First-principles data

Nd2O2Se (neodymium oxyselenide) (space group P-3m1) / GGA-PBEsol / density 7.196 g/cm³ / mean distance to the nearest neighbour 2.457 Å / lattice constant a 3.921 Å / lattice constant c 6.923 Å / mean distance from the Nd site to its 4 nearest neighbours 2.336 Å; vs measured: a = 3.975, c = 6.985 Å (hexagonal La2O3 type)
BiInTe (space group P3m1) / GGA-PBEsol / density 8.132 g/cm³ / mean distance to the nearest neighbour 3.071 Å / lattice constant a 4.367 Å / lattice constant c 22.32 Å / mean distance from the Te site to its 6 nearest neighbours 3.167 Å
ZrTi2N3 (space group P-3m1), P3m1 order with 17% unlike pairs / GGA-PBEsol / density 6.259 g/cm³ / mean distance to the nearest neighbour 2.151 Å / lattice constant a 3.060 Å / lattice constant c 14.99 Å
HfSiO4 (hafnium orthosilicate) (space group P2) / GGA-PBEsol / density 4.547 g/cm³ / mean distance to the nearest neighbour 1.709 Å / lattice constant a 5.580 Å / lattice constant b 5.764 Å / lattice constant c 9.346 Å / β of the conventional cell 99.56 °; vs measured: HfSiO4 (tetragonal, I41/amd): density 7 g/cm³ (298 K)
ReNbSi (space group P-62m) / GGA-PBEsol / density 11.59 g/cm³ / mean distance to the nearest neighbour 2.525 Å / lattice constant a 6.829 Å / lattice constant c 3.269 Å / mean distance from the Re site to its 12 nearest neighbours 2.784 Å; vs measured: a = 6.719, c = 3.485 Å (hexagonal ZrNiAl-type, 300 K, powder XRD)
CuNi (space group Pm-3m) / GGA-PBE / density 8.887 g/cm³ / mean distance to the nearest neighbour 2.457 Å / lattice constant a 2.837 Å / shortest distance from Ni to another atom 2.457 Å
geikielite (magnesium metatitanate) (space group R-3) / GGA-PBEsol / density 3.912 g/cm³ / mean distance to the nearest neighbour 1.901 Å / lattice constant a 5.050 Å / lattice constant c 13.85 Å / mean distance from the Mg site to its 6 nearest neighbours 2.098 Å; vs measured: density 3.85 g/cm³, a = 5.057, c = 13.903 Å (diffraction)
CdCuSn2O6 (space group R3) / GGA-PBE / density 6.722 g/cm³ / mean distance to the nearest neighbour 2.094 Å / lattice constant a 5.465 Å / lattice constant c 14.60 Å / mean distance from the Cu site to its 3 nearest neighbours 2.103 Å
GaAlNBi (space group Pmm2) / GGA-PBE / density 6.587 g/cm³ / mean distance to the nearest neighbour 2.187 Å / lattice constant a 3.312 Å / lattice constant b 3.933 Å / lattice constant c 6.187 Å / mean distance from the N site to its 4 nearest neighbours 2.000 Å
CuSb2Au (space group Cmmm) / LDA / density 10.29 g/cm³ / mean distance to the nearest neighbour 2.741 Å / lattice constant a 3.066 Å / lattice constant b 5.644 Å / lattice constant c 9.402 Å / mean distance from the Cu site to its 10 nearest neighbours 2.968 Å
BiAuSe2 (space group P3m1) / GGA-PBEsol / density 8.172 g/cm³ / mean distance to the nearest neighbour 2.699 Å / lattice constant a 4.319 Å / lattice constant c 7.092 Å / mean distance from the Se site to its first shell of neighbours 2.768 Å
CdHg2Te3 (space group Imm2) / GGA-PBE / density 6.754 g/cm³ / mean distance to the nearest neighbour 2.874 Å / lattice constant a 4.712 Å / lattice constant b 14.11 Å / lattice constant c 6.631 Å / mean distance from the Cd site to its 4 nearest neighbours 2.870 Å
SnAgSc2 (space group F-43m) / GGA-PBE / density 5.997 g/cm³ / mean distance to the nearest neighbour 3.053 Å / lattice constant a 7.051 Å / mean distance from the Sc site to its 8 nearest neighbours 3.053 Å
B2 ZnEr, +2% strain applied along the [110] axis / GGA-PBEsol / density 8.860 g/cm³ / mean distance to the nearest neighbour 3.029 Å / shortest distance from Er to its first shell of neighbours 3.029 Å / longest distance from Er to its first shell of neighbours 3.068 Å / mean transverse strain -0.415 %
BiAu (space group P3m1) / GGA-PBE / density 12.16 g/cm³ / mean distance to the nearest neighbour 2.985 Å / lattice constant a 4.328 Å / lattice constant c 20.49 Å / mean distance from the Bi site to its first shell of neighbours 3.247 Å
NbSiC2 (space group P-4m2), Pm ordered phase, 67% dissimilar pairs / GGA-PBE / density 4.823 g/cm³ / mean distance to the nearest neighbour 1.974 Å
SnCdO2 (space group P4mm) / rev-vdW-DF2 (remark: doubtful) / density 6.275 g/cm³ / lattice constant c 4.411 Å
ZnNi4Zr (space group F-43m), -0.8% strain applied along the [001] axis / GGA-PBEsol / density 8.739 g/cm³ / mean distance to the nearest neighbour 2.477 Å / shortest distance from Zr to its first shell of neighbours 2.757 Å / longest distance from Zr to its first shell of neighbours 2.891 Å / mean transverse strain 0.278 %
rock-salt yttrium monobismuthide (space group Fm-3m) / GGA-PBEsol / density 8.152 g/cm³ / mean distance to the nearest neighbour 3.119 Å / lattice constant a 6.238 Å / mean distance from the Bi site to its 6 nearest neighbours 3.119 Å; vs measured: a = 6.261 Å
beta-trisilicon tetranitride / GGA-PBE / density 3.132 g/cm³ / mean distance to the nearest neighbour 1.745 Å / lattice constant a 7.662 Å / lattice constant c 2.925 Å / shortest distance from Si to another atom 1.742 Å; vs measured: density 3.2 g/cm³ (β, whisker), a = 7.608, c = 2.911 Å (β)
HfO2 (space group Pca21) / GGA-PBEsol / density 10.70 g/cm³ / mean distance to the nearest neighbour 2.054 Å / lattice constant a 5.205 Å / lattice constant b 4.998 Å / lattice constant c 5.021 Å / mean distance from the Hf site to its 7 nearest neighbours 2.133 Å; vs measured: HfO2 (phase not stated): density 10.2 g/cm³
Ru3W4Ta (space group P4/mmm) / r²SCAN / density 16.46 g/cm³ / mean distance to the nearest neighbour 2.719 Å / lattice constant a 2.794 Å / lattice constant c 15.76 Å / mean distance from the Ru site to its 8 nearest neighbours 2.739 Å
YSc4BN6 (space group P4mm) / GGA-PBEsol / density 4.425 g/cm³ / mean distance to the nearest neighbour 1.934 Å / lattice constant a 3.224 Å / lattice constant c 13.13 Å / mean distance from the B site to its 6 nearest neighbours 2.029 Å
ordered HgS0.5Se0.5 (space group R3m) / GGA-PBEsol / density 7.807 g/cm³ / lattice constant a 4.252 Å / mean distance from the Hg site to its 4 nearest neighbours 2.607 Å
KF (space group Fm-3m) / GGA-PBE / density 2.430 g/cm³ / mean distance to the nearest neighbour 2.708 Å / lattice constant a 5.415 Å / mean distance from the K site to its 6 nearest neighbours 2.708 Å; vs measured: density 2.48 g/cm³ (NaCl type, 293 K), a = 5.347 Å (298 K)
HfNiSi2 (space group P4/mmm) / GGA-PBEsol / density 8.777 g/cm³ / mean distance to the nearest neighbour 2.678 Å / lattice constant a 3.874 Å / lattice constant c 3.698 Å / mean distance from the Hf site to its 12 nearest neighbours 2.698 Å
ScGaAl2N4 (space group P2/m) / GGA-PBEsol / density 5.001 g/cm³ / mean distance to the nearest neighbour 2.064 Å / lattice constant a 5.118 Å / lattice constant b 2.987 Å / lattice constant c 5.168 Å / β of the conventional cell 109.2 °
Si3CSn2 (space group P3m1), at 8 GPa / GGA-PBEsol / density 5.546 g/cm³ / mean distance to the nearest neighbour 2.268 Å / shortest distance from Si to its first shell of neighbours 1.834 Å / longest distance from Si to its first shell of neighbours 2.940 Å / change in volume -20.37 %
Ti2NiMnO6 (space group R3) / GGA-PBEsol (remark: not the ground state) / density 4.984 g/cm³ / mean distance to the nearest neighbour 1.904 Å / lattice constant a 5.052 Å / lattice constant c 13.81 Å / mean distance from the Ni site to its 6 nearest neighbours 2.051 Å
GeBiSbS4 (space group R3m) / rVV10 / density 5.078 g/cm³ / mean distance to the nearest neighbour 2.721 Å / lattice constant a 3.972 Å / lattice constant c 38.16 Å / mean distance from the S site to its first shell of neighbours 2.866 Å
NbTiSr2O6 (space group P4/mmm) / GGA-PBE / density 5.322 g/cm³ / mean distance to the nearest neighbour 2.149 Å / lattice constant a 4.007 Å / lattice constant c 8.006 Å / mean distance from the Ti site to its 6 nearest neighbours 2.000 Å
In2MoCsF6 (space group Fm-3m) / r²SCAN / density 4.354 g/cm³ / mean distance to the nearest neighbour 2.383 Å / lattice constant a 9.558 Å / mean distance from the Cs site to its 6 nearest neighbours 2.737 Å